First-principles data

Ba3ZnO4 (space group R-3c) was studied in DFT (PBEsol), where its mean atomic volume equals 18.1 Å3/atom.

CsZnAs (space group C2/m) (at 4 GPa) was studied in MS0, where its mean atomic volume equals 28.7 Å3/atom.

geikielite (magnesium titanium trioxide) (space group R-3) was studied in r2SCAN+SOC, where its mean atomic volume equals 10.2 Å3/atom. As measured, it has a volume of 10.25 Å³/atom (diffraction).

Within DFT-LDA, Zr2SnS6 (space group C2/m) is found to have a mean atomic volume of 21.2 Å3/atom.

Cs3TaO8 (space group I-42m) was studied in PET-OMAD-S (machine-learned potential), where its mean atomic volume equals 18.4 Å3/atom.

Within DFT (PBEsol), Si2CSn (space group Fmm2) is found to have a mean atomic volume of 18.5 Å3/atom.

Within DFT-LDA, TiIn (space group P4/mmm) is found to have a mean atomic volume of 17.8 Å3/atom.

RbGeP (space group R3m) was studied in OFR2, where its mean atomic volume equals 26.4 Å3/atom.

GdGa3O6 (space group R3) (-2.4% uniaxial strain along [0001]) was studied in DFT (PBEsol), where its mean atomic volume equals 10.6 Å3/atom.

Within r2SCAN+SOC, BaAuZnGe2 (space group I4mm) is found to have a mean atomic volume of 22.4 Å3/atom.

Within r2SCAN meta-GGA, NaRhSe2 (space group R-3m) is found to have a mean atomic volume of 20.4 Å3/atom.

Within HSE06 hybrid DFT, In5NAs3Sb (space group R3m) (at 2 GPa) is found to have a mean atomic volume of 26.1 Å3/atom.

Within r2SCAN+rVV10, PbHg2ZnS4 (space group R3m) is found to have a mean atomic volume of 25.7 Å3/atom.

Ag3ScIn2Te6 (space group C2) was studied in r2SCAN0, where its mean atomic volume equals 33.7 Å3/atom.

Within r2SCAN+D3(BJ), aluminium monosulfide (space group P63/mmc) (at 3 GPa) is found to have a mean atomic volume of 20.2 Å3/atom.

Within PET-OMat-S (machine-learned potential), zinc-blende GaSb (space group F-43m) is found to have a mean atomic volume of 30.0 Å3/atom.